{"formula": "monoclinic CoMn2O4", "sg": "Cm, No. 8", "xc": "r2SCAN+U", "energy of formation [eV/atom]": -1.81}
{"formula": "orthorhombic TiMn2Fe4Al4Si2", "sg": "Immm, No. 71", "xc": "DFT-r2SCAN", "net moment [μB/atom]": 0.90}
{"formula": "hexagonal InMo3S3", "sg": "P63/m, No. 176", "xc": "DFT-HSE06", "calculated band gap [eV]": 0.00}
{"formula": "rhombohedral MgCd2TeO6", "sg": "R3, No. 146", "xc": "r2SCANh", "energy of formation [eV/atom]": -1.64}
{"formula": "tetragonal Ba3VTe4Br", "sg": "I4/mcm, No. 140", "xc": "DFT-PBE", "net moment [μB/atom]": 0.22}
{"formula": "orthorhombic CoTeO3", "sg": "Pnma, No. 62", "xc": "r2SCAN+rVV10", "largest atomic moment [μB]": 2.53, "magnetisation [T]": 0.00, "lead of parallel spins over the best other order [meV per magnetic atom]": -19}
{"formula": "rhombohedral Mg4CdPbBi2", "sg": "R3m, No. 160", "xc": "DFT-r2SCAN", "net moment [μB/atom]": 0.00}
{"formula": "Hg5O4I2", "sg": "P-1", "xc": "r2SCAN+D4", "energy of formation [eV/atom]": -0.34}
{"formula": "layered Li2MnO3", "case": "transition: Néel", "experiment": "Néel temperature 36.5 K (roughly, by magnetisation, on a single crystal)", "xc": "r2SCAN+U fit to orders, Monte Carlo", "Néel temperature by the fit to orders [K]": 23}
{"formula": "hexagonal LiHg", "sg": "P63/mmc, No. 194", "experiment": "LiHg (Pm-3m): volume 17.76 Å³/atom (diffraction)", "xc": "DFT-r2SCAN", "volume [Å³/atom]": 20.1}
{"formula": "monoclinic Ni3Fe2O6", "sg": "C2/m, No. 12", "xc": "r2SCAN+U", "energy of formation [eV/atom]": -1.38}
{"formula": "tetragonal NaZnSb", "sg": "P4/nmm, No. 129", "experiment": "volume 24.61 Å³/atom (diffraction)", "xc": "HSEsol", "volume [Å³/atom]": 23.9}